At the WC level, AuK2P (Cmcm) shows a volume of 27.4 Å³ per atom. In experiments on AuK2P (Cmcm), the volume is 27.90 Å³/atom (diffraction).
At the DFT-PBE level, AlB2-type VB2 (P6/mmm) shows a volume of 7.8 Å³ per atom. In the lab, it shows a volume of 7.82 Å³/atom (diffraction).
According to EAM (force field), PtCuAg (F-43m) has a volume of 15.9 Å³ per atom.
At the DFT-PBEsol level, hcp Zn (biaxial ε_∥ = +4.5%, (11-20) plane) shows a volume of 15.3 Å³ per atom. As measured, unstrained Zn (P63/mmc) has a volume of 15.21 Å³/atom (diffraction).